Task: estimate the DFT-PBEsol result for B2 rhodium aluminide.
Answer: stiffness matrix element C44 120.4 GPa, Hill-averaged Poisson ratio 0.297, longitudinal wave velocity of the polycrystalline aggregate 6.502 km s⁻¹, transverse elastic wave velocity in the polycrystal 3.496 km s⁻¹ and elastic Debye temperature θD 492.7 K

Task: estimate the DFT-PBEsol result for RuPtAgGa (F-43m).
Answer: stiffness matrix element C44 76.52 GPa, directionally averaged bare plasma frequency 4.925 eV, direction-averaged resistivity scaling figure of merit (ρ0λ) 7.954 10⁻¹⁶ Ω m², Hill-averaged Poisson ratio 0.394, longitudinal wave velocity of the polycrystalline aggregate 4.493 km s⁻¹ and transverse elastic wave velocity in the polycrystal 1.877 km s⁻¹

Q: What does DFT-PBEsol give for aluminium (Al)?
A: The stiffness matrix element C44 is 39.52 GPa, the directionally averaged bare plasma frequency is 12.45 eV, the direction-averaged resistivity scaling figure of merit (ρ0λ) is 5.008 10⁻¹⁶ Ω m², the Hill-averaged Poisson ratio is 0.314, the longitudinal wave velocity of the polycrystalline aggregate is 6.845 km s⁻¹ and the transverse elastic wave velocity in the polycrystal is 3.567 km s⁻¹.
As measured, Al (Fm-3m) has a C44 of 28.2 GPa (300 K), a plasma energy of 15.2 eV (from fit of measured dielectric function to free-electron model, optical), a product of resistivity and mean free path of 7.6 10⁻¹⁶ Ω m² (single crystal, by Fuchs' model, residual resistivity against thickness), a Poisson's ratio of 0.34 (face-centered cubic), a longitudinal speed of sound of 6300 m/s (mean value) and a transverse speed of sound of 3.1 km/s (273 K).

Q: What does SevenNet-0 (machine-learned potential) give for NbMoAlC (#187)?
A: The stiffness matrix element C44 is 48.12 GPa, the Hill-averaged Poisson ratio is 0.358, the longitudinal wave velocity of the polycrystalline aggregate is 5.856 km s⁻¹, the transverse elastic wave velocity in the polycrystal is 2.752 km s⁻¹ and the elastic Debye temperature θD is 380.6 K.

Task: estimate the PET-OMat-S (machine-learned potential) result for ZrVWC2 (#160).
Answer: stiffness matrix element C44 103.9 GPa, Hill-averaged Poisson ratio 0.275, longitudinal wave velocity of the polycrystalline aggregate 6.293 km s⁻¹, transverse elastic wave velocity in the polycrystal 3.504 km s⁻¹ and elastic Debye temperature θD 503.4 K

Q: What does PET-MAD-S 1.6+D3(BJ) (machine-learned potential) give for magnesium germanium nitride (MgGeN2) (#166)?
A: The stiffness matrix element C44 is 149.2 GPa, the Hill-averaged Poisson ratio is 0.197, the longitudinal wave velocity of the polycrystalline aggregate is 8.793 km s⁻¹, the transverse elastic wave velocity in the polycrystal is 5.399 km s⁻¹ and the elastic Debye temperature θD is 845.7 K.

Q: What does PET-OMAD-S (machine-learned potential) give for AlB2-type ZrB2 (P6/mmm)?
A: The stiffness matrix element C44 is 222.7 GPa, the Hill-averaged Poisson ratio is 0.151, the longitudinal wave velocity of the polycrystalline aggregate is 8.885 km s⁻¹, the transverse elastic wave velocity in the polycrystal is 5.698 km s⁻¹ and the elastic Debye temperature θD is 862.6 K.
Measurements on it find a C44 of 248 GPa (hexagonal), a Poisson's ratio of 0.14 (298 K) and a Debye temperature of 910 K.

Task: estimate the EAM (force field) result for WMo2Pt (P4/mmm).
Answer: stiffness matrix element C44 54.45 GPa, Hill-averaged Poisson ratio 0.399, longitudinal wave velocity of the polycrystalline aggregate 3.673 km s⁻¹, transverse elastic wave velocity in the polycrystal 1.504 km s⁻¹ and elastic Debye temperature θD 198.1 K

Task: estimate the DFT-PBEsol result for zinc-blende InP (F-43m).
Answer: stiffness matrix element C44 42.70 GPa, Hill-averaged Poisson ratio 0.293, HV (empirical estimate) 4.837 GPa, longitudinal wave velocity of the polycrystalline aggregate 4.791 km s⁻¹, transverse elastic wave velocity in the polycrystal 2.594 km s⁻¹ and elastic Debye temperature θD 293.1 K
As measured, it has a C44 of 45.6 GPa (298 K), a Poisson's ratio of 0.36, a hardness of 520 kgf/mm², or 5.1 GPa (zincblende), a longitudinal speed of sound of 4.99 km/s, a transverse speed of sound of 3.1 km/s (zincblende, 300 K) and a Debye temperature of 321 K (zincblende, 300 K).

Task: estimate the PET-OMAD-S (machine-learned potential) result for MgCdS2 (P3m1).
Answer: stiffness matrix element C44 14.85 GPa, Hill-averaged Poisson ratio 0.370, longitudinal wave velocity of the polycrystalline aggregate 4.734 km s⁻¹, transverse elastic wave velocity in the polycrystal 2.148 km s⁻¹ and elastic Debye temperature θD 251.2 K

Task: estimate the PET-MAD-S 1.6 (machine-learned potential) result for TiSiC2 (#115).
Answer: stiffness matrix element C44 87.30 GPa, Hill-averaged Poisson ratio 0.311, longitudinal wave velocity of the polycrystalline aggregate 9.169 km s⁻¹, transverse elastic wave velocity in the polycrystal 4.801 km s⁻¹ and elastic Debye temperature θD 704.7 K

Q: What does MACE-MPA-0 (machine-learned potential) give for TiTaC2 (#123)?
A: The stiffness matrix element C44 is 200.8 GPa, the Hill-averaged Poisson ratio is 0.217, the longitudinal wave velocity of the polycrystalline aggregate is 7.952 km s⁻¹, the transverse elastic wave velocity in the polycrystal is 4.781 km s⁻¹ and the elastic Debye temperature θD is 715.1 K.